DFT results

compound, space group, system, experiment, method, remark, result
Al5 As3 Ga1 P3, "P3m1, No. 156", -, -, PBEsol, -, theoretical band gap 1.3 eV
Al1 As1 In4 N4, "Imm2, No. 44", -, -, r2SCAN, -, density of states within about 0.2 eV of the Fermi level 0.090 states/eV per atom
Ag1 Ga1 Mg2 Te4, "I-42m, No. 121", +3% uniaxial strain parallel to [001], -, AM05, -, volume 32 Å³/atom
NbIrAgPt, Pmmm, -, -, MACE-MPA-0 (machine-learned potential), without LO-TO splitting, highest zone-center phonon frequency 203 cm-1
Bi1 Ca3 I2 Mg1 P1, "Pm, No. 6", -, -, r2SCAN, -, mean distance from the Bi site to its 6 nearest neighbours 3.065 Å
LaLuCo2Si2, Imma, "+2.4% uniaxial strain along [100], other dimensions held", -, r2SCAN, -, mean distance to the nearest neighbour 2.507 Å; shortest distance from La to its first shell of neighbours 2.993 Å; longest distance from La to its first shell of neighbours 4.043 Å
RuPt2Au, P4/mmm, -, -, PBEsol, -, density of states within about 0.2 eV of the Fermi level 1.099 states/eV per atom; mean Fermi velocity 3.494 10⁵ m/s; shear modulus (Hill average) 87.74 GPa; Young's modulus (Hill average) 236.3 GPa; elastic constant C11 430.4 GPa; elastic constant C12 159.1 GPa
rock-salt ZrN, Fm-3m, -2.4% biaxial strain in the (111) plane, -, MACE-MPA-0 (machine-learned potential), without LO-TO splitting, highest zone-center phonon frequency 440 cm-1
Cd2 Mg1 Te3, "P3m1, No. 156", -, -, r2SCAN, -, lowest optical phonon at the zone centre (negative if imaginary) 27.52 cm⁻¹; mean lattice thermal conductivity at 300 K 5.538 W/(m K); lattice thermal conductivity across the c axis at 300 K 5.920 W/(m K); lattice thermal conductivity along the c axis at 300 K 4.773 W/(m K); mean lattice thermal conductivity at 300 K with a single isotope of each element 5.662 W/(m K)
fluorite-type purple plague, -, +1.2% (001) biaxial strain, -, r2SCAN-L, -, "density of states within about 0.2 eV of the Fermi level 0.310 states/eV per atom; mean Fermi velocity 10.61 10⁵ m/s; energy relative to the unstrained cell 1.732 meV/atom; mean in-plane stress, positive in tension 1.329 GPa"
Ni1 Ru3 Sc2, "R-3m, No. 166", -, -, PET-OMat-S (machine-learned potential), -, formation energy -0.4 eV/atom
Co1 Cu1 Pd8, "Cmmm, No. 65", under an applied pressure of 6 GPa, -, vdW-DF, -, density of states within about 0.2 eV of the Fermi level 1.531 states/eV per atom; spin polarisation near the Fermi level -39.43 %; largest spin moment on one atom 2.036 μB
Ag1 In1 Se5 Zn3, "P1, No. 1", -, -, LDA, -, theoretical band gap 0.5 eV
Ba1 Ca1 In2 O2 Sr4, "I4/mmm, No. 139", +3.38% [001]/[100] shear strain, -, r2SCAN, -, mean distance to the nearest neighbour 2.780 Å; shortest distance from Sr to its first shell of neighbours 2.582 Å; longest distance from Sr to its first shell of neighbours 2.592 Å
Ca1 Co2 Si2, "I4/mmm, No. 139", -1.2% (001) biaxial strain, -, HSE06, -, theoretical band gap 0.0 eV
AlVO4, Cmcm, -, -, PBEsol, -, shear modulus (Hill average) 70.16 GPa; Young's modulus (Hill average) 174.6 GPa; Poisson's ratio (Hill average) 0.244; longitudinal speed of sound in a polycrystal 7.545 km/s; transverse speed of sound in a polycrystal 4.390 km/s
AlTaO4, I41md, -, -, PBEsol, -, formation energy -3.0 eV/atom
CdZn3Te4, P-43m, on the lattice of PbZn3Te4, -, HSE06, -, theoretical band gap 1.5 eV
Nb1 Ni8 V3, "Immm, No. 71", -, -, PET-OMat-S (machine-learned potential), -, elastic Debye temperature 327.9 K
Ba2GeS2Se2, P21/m, -, -, PBEsol, -, bulk modulus 32 GPa
In2 Lu5 Ru4 Y1, "I4/mmm, No. 139", -, -, PET-MAD-S 1.6 (machine-learned potential), -, volume 20 Å³/atom
Cd2 Te3 Zn1, "P3m1, No. 156", +1% (0001) biaxial strain, -, Stillinger-Weber (force field), -, "energy relative to the unstrained cell 1.747 meV/atom; mean in-plane stress, positive in tension 0.876 GPa"
Mo1 Se2 Ta1 Te2, "P3m1, No. 156", -1.6% (0001) biaxial strain, -, r2SCAN+rVV10, -, strain normal to the (0001) plane 0.567 %
Pb4 S1 Se2 Te1, "Cm, No. 8", -, -, GFN1-xTB (tight binding), without LO-TO splitting, highest zone-center phonon frequency 249 cm-1
Si6CSn2Ge3, C2, +0.8% biaxial strain in the (001) plane, -, PBEsol, -, lowest optical phonon at the zone centre (negative if imaginary) 68.71 cm⁻¹
Al1 F1 K2 O2, "P-3m1, No. 164", -, -, BEEF-vdW, -, theoretical smallest direct gap 4.445 eV
lead thiosilicate, "P2_1/m, No. 11", -, Pb2SiS4 (P21/c): volume = 24.43 Å³/atom (diffraction), SevenNet-l3i5 (machine-learned potential), -, volume 26 Å³/atom
CsZnAs, P63/mmc, -, -, r2SCAN, -, theoretical smallest direct gap 0.745 eV
As1 Ni1 Sc1, "F-43m, No. 216", "(001) plane strained biaxially by -1.5%, remaining dimensions unchanged", -, PET-OMat-S (machine-learned potential), -, "energy relative to the unstrained cell 6.617 meV/atom; mean in-plane stress, positive in tension -4.487 GPa"
Ba2 Li1 Ni1, "R3m, No. 160", -, -, PET-OMat-S (machine-learned potential), without LO-TO splitting, highest zone-center phonon frequency 316 cm-1
AlN, Fm-3m, at 15 GPa, AlN (P63mc) at ambient pressure: volume = 10.43 Å³/atom (diffraction), r2SCAN, -, volume 8 Å³/atom
Cr2 Mn1, "Cmcm, No. 63", +0.8% (010) biaxial strain, -, WC, -, density of states within about 0.2 eV of the Fermi level 1.249 states/eV per atom